First-principles data

HSE06 run on (112) Bi14MoO24 surface in P1, triclinic, BiO-terminated, with Bi2O2 and BiO3 beneath, from the bulk band edges finished: conduction band minimum below the vacuum level = 2.05 eV
HSE06 run on Ca9Sn3O2 in P-3m1, (10-10) surface, ending in half a plane of Ca over CaSnO, 2 Ca and CaSn, from the bulk band edges finished: conduction band minimum below the vacuum level = 1.86 eV
HSE06 run on (110) Na2SrMg(PO4)2 surface in C2/c, monoclinic, terminated by O (out of NaPO2), with O, NaPO, NaPO (out of NaPO2) and O beneath, from the bulk band edges finished: conduction band minimum below the vacuum level = 0.92 eV
r²SCAN run on (001) BaLaCuS3 surface in Pnma, orthorhombic, Ba-terminated, with S beneath, from the bulk band edges finished: conduction band minimum below the vacuum level = 1.91 eV
r²SCAN run on (001) beta-KBH4 surface, terminated by 2 H, with KB beneath, from the bulk band edges finished: conduction band minimum below the vacuum level = 0.47 eV
r²SCAN run on (101) MgP2 surface in P43212, tetragonal, terminated by Mg (out of MgP), with P (out of MgP) and P beneath, from the bulk band edges finished: conduction band minimum below the vacuum level = 3.48 eV
HSE06 run on Ti2Ni2GaSb in I-42d, (101) surface, ending in Ni over TiSb, Ni and TiGa, from the bulk band edges finished: conduction band minimum below the vacuum level = 3.78 eV
r²SCAN+rVV10 run on (210) rock salt CaTe surface, CaTe-terminated, with CaTe beneath, from the bulk band edges finished: conduction band minimum below the vacuum level = 2.92 eV [experiment: CaTe (Fm-3m): electron affinity = 3.53 eV (temperature dependence of conductivity and thermionic emission)]
r²SCAN+U run on BaTi10O20 in P-1, (01-1) surface, ending in Ba over 5 O, from the bulk band edges finished: conduction band minimum below the vacuum level = 3.32 eV
HSE06 run on BeCdSn2P4 in I-4, (001) surface, ending in half a plane of P over BeSn, from the bulk band edges finished: conduction band minimum below the vacuum level = 4.10 eV
r²SCAN+rVV10 run on (20-1) InSb2S4Cl surface in C2/m, monoclinic, terminated by a half layer of S, with Sb2Cl beneath, from the bulk band edges finished: conduction band minimum below the vacuum level = 4.09 eV
r²SCAN+rVV10 run on BaSnS3 in Pnma, (001) surface, ending in half a plane of S over Sn, S, Ba, S, S, Ba, S, Sn and 2 S, from the bulk band edges finished: conduction band minimum below the vacuum level = 5.13 eV
r²SCAN run on (010) Bi3GaO6 surface in Cmc21, orthorhombic, terminated by 2 O, with O beneath, from the bulk band edges finished: conduction band minimum below the vacuum level = 3.25 eV
HSE06 run on CoNb2(P2O7)3 in P21/c, (010) surface, ending in O over O, half a plane of O and O, from the bulk band edges finished: conduction band minimum below the vacuum level = 6.53 eV
HSE06 run on (110) Cd2SeS surface in I-42d, tetragonal, Cd2SeS-terminated, with Cd2SeS beneath, from the bulk band edges finished: conduction band minimum below the vacuum level = 4.66 eV
r²SCAN+rVV10 run on (010) CdSb2 surface in Pna21, orthorhombic, Cd-terminated, with Sb and Sb beneath, from the bulk band edges finished: conduction band minimum below the vacuum level = 3.48 eV